Computed values

Formula & Symmetry & Case & Theory & Remark & Result & measured \\
\hline
Ba$_{2}$TiSnO$_{6}$ & P4/mmm & under uniaxial strain of +2.4% in the [001] direction, other dimensions fixed & LDA+U & - & calculated band gap 1.99 eV & - \\
antiperovskite Sc$_{3}$InN & Pm$\bar{3}$m & -1.5% isotropic strain within the (001) plane & DFT-PBE & - & N(E) within ~0.2 eV of E$_{F}$ 0.458 states/eV per atom; ΔE vs. the undeformed cell 6.204 meV atom⁻¹; direction-averaged in-plane stress σ$_{ip}$ (positive for tension) -3.859 GPa & - \\
In$_{2}$GaAl$_{3}$P$_{6}$ & Cm & [010] axis strained uniaxially by -2% & DFT-PBEsol & - & ΔE vs. the undeformed cell 3.157 meV atom⁻¹; applied uniaxial stress (σ > 0 for tension) -2.296 GPa & - \\
L10 CoNi & P4/mmm & - & rev-vdW-DF2 & - & lowest zone-center optical phonon frequency (negative if imaginary) 194.6 cm⁻¹ & - \\
Na$_{4}$H$_{3}$F & Pm$\bar{3}$m & [110] axis strained uniaxially by +0.5% & rev-vdW-DF2 & - & mean atomic volume 13.7 Å³/atom & - \\
SnMoTe$_{4}$ & P2$_{1}$/m & P = 1 GPa & PBE+D3(BJ) & - & mean atomic volume 26.3 Å³/atom & - \\
SrNbO3 & Pm-3m & on the lattice of SrFeO3 & DFT-PBEsol & doubtful & N(E) within ~0.2 eV of E$_{F}$ 0.187 states/eV per atom & - \\
LiSbTe$_{2}$ & Pmma & - & MACE-MPA-0 (machine-learned potential) & - & mean atomic volume 28.8 Å³/atom & - \\
cubic HgTe & F$\bar{4}$3m & P = 3 GPa & DFT-PBE & without LO-TO splitting & highest Γ-point phonon frequency 116 cm⁻¹ & HgTe (zinc blende, F-43m): highest zone-centre phonon 116 cm⁻¹ (film, 1.5 K, resonant Raman scattering) \\
InAlN2 & P3m1 & - & DFT-PBE & - & lattice parameter along the a axis 3.345 Å; c 16.40 Å; calculated density 5.324 g/cc; average nearest-neighbor distance ⟨d$_{NN}$⟩ 1.992 Å & - \\
ordered Ta$_{0.5}$Nb$_{0.5}$Al$_{3}$ & C2/m & - & DFT (LDA) & - & N(E) within ~0.2 eV of E$_{F}$ 0.141 states/eV per atom & - \\
ordered CdSe$_{0.5}$Te$_{0.5}$ & P3m1 & - & DFT-PBEsol & - & compression modulus 46 GPa & - \\
ordered In$_{0.5}$GaAl$_{0.5}$O$_{3}$ & R3 & +2.4% isotropic strain within the (0001) plane & SevenNet-0 (machine-learned potential) & - & ΔE vs. the undeformed cell 14.11 meV atom⁻¹; direction-averaged in-plane stress σ$_{ip}$ (positive for tension) 8.745 GPa & - \\
ordered Ge$_{0.1}$Si$_{0.9}$ & Cm & - & PET-OMat-S (machine-learned potential) & - & Debye temperature (elastic) 569.0 K & - \\
MgCuAl$_{4}$O$_{8}$ & F$\bar{4}$3m & - & MACE-MPA-0 (machine-learned potential) & - & longitudinal sound velocity v$_{l}$ (polycrystalline) 8.656 km s⁻¹; transverse elastic wave velocity in the polycrystal 4.678 km s⁻¹; Debye temperature (elastic) 727.4 K & - \\
AgAl & P$\bar{6}$m2 & -2% isotropic strain within the (0001) plane & PBE+SOC & - & calculated band gap 0.00 eV & - \\
Sn2Pt2SSe7 & P3m1 & - & DFT-PBEsol & - & N(E) within ~0.4 eV of E$_{F}$ 0.174 states/eV per atom & - \\
PbSrF4 & R-3m & - & optB88-vdW & without LO-TO splitting & highest Γ-point phonon frequency 309 cm⁻¹ & - \\
Y3Sc3GaN7 & R3m & - & DFT-PBE & doubtful: the gap is so narrow that the bands may be inverted & harmonic mean of the directional hole effective masses 0.496 m0 & - \\
ScBN$_{2}$ & P4/mmm & - & DFT-PBEsol & - & compression modulus 219 GPa & - \\
cubic Sc$_{2}$O$_{3}$ & Ia$\bar{3}$ & - & DFT-PBE & - & mean atomic volume 12.1 Å³/atom & volume 11.92 Å³/atom (diffraction) \\
ordered Bi$_{2}$Se$_{0.75}$S$_{0.25}$ & P3m1 & under uniaxial strain of +2.4% in the [0001] direction, other dimensions fixed & DFT-PBE & - & calculated band gap 0.00 eV & - \\
KSbO$_{3}$ & Pnma & -1.2% isotropic strain within the (100) plane & PBE+D3 & doubtful: the gap is so narrow that the bands may be crossed or inverted & calculated band gap 0.07 eV & - \\
TaWMo & Fmm2 & [100] axis strained uniaxially by +1.5% & LAK & - & N(E) within ~0.2 eV of E$_{F}$ 0.488 states/eV per atom; average v$_{F}$ 6.917 10⁵ m/s & - \\
SnGeSi & P3m1 & - & optB88-vdW & - & mean atomic volume 26.8 Å³/atom & - \\
PbBiSbTe$_{4}$ & I$\bar{4}$m2 & P = 2 GPa & DFT (r2SCAN) & - & mean atomic volume 34.3 Å³/atom & - \\
CdZn5S6 & P3m1 & +3% biaxial strain in the (0001) plane & Stillinger-Weber (force field) & - & ΔE vs. the undeformed cell 15.56 meV atom⁻¹; direction-averaged in-plane stress σ$_{ip}$ (positive for tension) 4.186 GPa & - \\
CaAu2Si2 & I4/mmm & at 6 GPa & PET-MAD-S 1.6 (machine-learned potential) & - & mean atomic volume 17.9 Å³/atom & CaAu2Si2 (I4/mmm) at ambient pressure: volume 18.70 Å³/atom (diffraction) \\
GaBP$_{2}$ & P3m1 & -0.8% isotropic strain within the (0001) plane & DFT-PBEsol & without LO-TO splitting & highest Γ-point phonon frequency 710 cm⁻¹ & - \\
Y$_{2}$FeGe$_{4}$O$_{12}$ & P$\bar{1}$ & - & DFT (r2SCAN) & - & maximum local spin moment 3.650 μ_B & - \\
hexagonal La$_{2}$O$_{3}$ & - & - & DFT-PBEsol & - & static k value 26.2 & static permittivity 30 (hexagonal) \\
GePb$_{3}$ & P$\bar{4}$m2 & - & DFT-PBEsol & doubtful & average v$_{F}$ 5.990 10⁵ m/s & - \\